compound	space group	system	functional	remark	result	lab value
Cs2S3	Cmc21	(100) surface, 7.8 Å film	DFT-PBE	-	mean nearest-neighbour distance 2.617 Å; separation of the film's two opposite outermost atomic planes 6.897 Å; shortest interatomic contact 2.078 Å	-
LaFeSi	P4/nmm	Zn substituting for Fe, 1 in 8	DFT-PBE	-	D(E) averaged from about 0.4 eV below to about 0.4 eV above E_F 0.761 states/eV per atom	-
In4As2PSb	I-4	-	GFN1-xTB (tight binding)	-	ω_max(Γ) of the simulation cell 317.3 cm⁻¹; ΔE_mix vs. I4̄2m In₄P₃Sb and I4̄2m In₄As₃Sb -8.929 meV/atom	-
CaBAs	C2/m, no. 12	(010)-oriented surface, film thickness 7.1 Å	DFT-PBEsol	doubtful	D(E) averaged from about 0.2 eV below to about 0.2 eV above E_F 0.165 states/eV per atom	-
Al₂TaNbO₈	Cm, no. 8	-	DFT-r2SCAN	doubtful: the cell and its end members may not have kept one structure	ΔE_mix vs. Cmc21 AlTaO₄ and Cmc21 AlNbO₄ 1.391 meV/atom	-
Cu₃Al	P2₁/m, no. 11	(010)-oriented surface, film thickness 8.1 Å	DFT-r2SCAN	doubtful	D(E) averaged from about 0.2 eV below to about 0.2 eV above E_F 0.300 states/eV per atom	-
Cu₂InGaO₄	P3̄m1, no. 164	-	revPBE+D3(BJ)	-	average electron effective mass 0.46 m0	-
rhombohedral GeSe	-	2D slab, 3L	vdW-DF-C09	doubtful: the gap is so narrow that the bands may be crossed or inverted	computed minimum direct energy gap 0.282 eV	GeSe (Pnma): smallest direct gap = 1.52 eV (nanostructure, 4 layers, diffuse reflectance)
ordered Sc₀.₅In₀.₅N	P4/mmm, no. 123	-	r2SCAN+D3(BJ)-ATM	-	computed minimum direct energy gap 1.421 eV	-
InI	-	(001) film, about 12 Å thick	DFT-PBE	-	ionisation energy 5.07 eV	-
molysite (FeCl3)	R-3	sheet, 2 layers	rev-vdW-DF2	not the ground state	ionisation energy 7.36 eV	-
ZrNbCN	R3m, no. 160	-	LAK	-	D(E) averaged from about 0.4 eV below to about 0.4 eV above E_F 0.312 states/eV per atom	-
Al₄PAs₂Sb	Cm, no. 8	(010)-oriented surface, film thickness 8.1 Å	DFT (LDA)	-	computed VBM–CBM gap 0.97 eV	-
TiSnS₂Se₂	C2/m, no. 12	2D slab, 2L	DFT-PBE	-	work function φ 5.90 eV	-
chalcopyrite CdSnAs2	I-42d	-	DFT-PBE	-	ΔH_f -0.14 eV per atom	formation enthalpy = -60.7 kJ/mol
BaCaZr2O6	Fm-3m	-	DFT-PBE	-	mean atomic volume 14.7 Å³/atom	-
Cs₄SnPb₃I₁₂	I4/m, no. 87	-	PET-MAD-S 1.6 (machine-learned potential)	-	mean atomic volume 48.8 Å³/atom	-
CuAu-ordered In₀.₅Ga₀.₅Sb	P4̄m2, no. 115	-	PET-MAD-S 1.6+D3(BJ) (machine-learned potential)	-	mean atomic volume 31.4 Å³/atom	-
CoCuAl	F4̄3m, no. 216	(110)-oriented surface, film thickness 3.9 Å	PET-OMat-S (machine-learned potential)	-	surface energy 1.24 J m-2	-
ScInGaN₃	Imm2, no. 44	point defect V(Sc) (q = 0), 30-atom supercell at -2.4% (001) epitaxial strain ({001} in tetragonal indexing), pure-element chemical potentials	DFT (LDA)	doubtful: it includes the strain energy of another functional's geometry	defect formation energy 10.05 eV	-
ZnSiN2	R3m	(11-20) surface, 4.6 Å film	PET-OMAD-S (machine-learned potential)	-	surface energy 1.49 J m-2	-
InGaNSb	R3m, no. 160	(112̄0)-oriented surface, film thickness 7.7 Å	DFT-PBEsol	-	mean nearest-neighbour distance 2.138 Å; separation of the film's two opposite outermost atomic planes 7.242 Å; shortest interatomic contact 1.863 Å	-
TiWNi₄	C2/m, no. 12	(100)-oriented surface, film thickness 15.4 Å	DFT-PBEsol	-	D(E) averaged from about 0.2 eV below to about 0.2 eV above E_F 0.827 states/eV per atom	-
rh-In₂O₃	-	(0001)-oriented surface, film thickness 7.4 Å	rev-vdW-DF2	-	electron affinity (EA) 5.34 eV	In2O3 (Ia-3): electron affinity = 4.5 eV
Ti2NbSnS8	P-1	-	r2SCAN+rVV10	doubtful: it includes the strain energy of another functional's geometry	ΔE_mix vs. C2/m TiSnS₄ and C2/m TiNbS₄ 21.68 meV/atom	-
NiAl	R3̄m, no. 166	point defect Hᵢ (q = 0), biaxial ε_∥ = +1.6% in (0001) ({111} in cubic indices), 32 atoms/cell, Al-rich chemical potentials	DFT-r2SCAN	-	defect formation energy 0.23 eV	-
RuB₂	Pmmn, no. 59	point defect Co(Ru), 1 in every 16 substituted	DFT-PBEsol	-	energy of substitution 0.74 eV	-
W₂MoSi₆	C222, no. 21	-	PET-OMat-S (machine-learned potential)	-	mean atomic volume 13.6 Å³/atom	-
Sr2ZrTiO6	I4/m	(100) surface, 5.6 Å film	B3LYP	-	computed minimum direct energy gap 5.385 eV	-
NiIn4	Ccce	-	DFT-PBE	-	D(E) averaged from about 0.2 eV below to about 0.2 eV above E_F 0.495 states/eV per atom	-
Ga7As3PSb3	P1	-	DFT-PBE	-	a 7.222 Å; b-axis lattice constant 7.229 Å; unit-cell edge length c 7.234 Å	-
NiSi₂P₃	-	slab model of the (010) surface, thickness ≈ 11 Å, indices referred to the ordered cell, As substituted for the outermost P	DFT-PBEsol	-	D(E) averaged from about 0.2 eV below to about 0.2 eV above E_F 0.431 states/eV per atom	-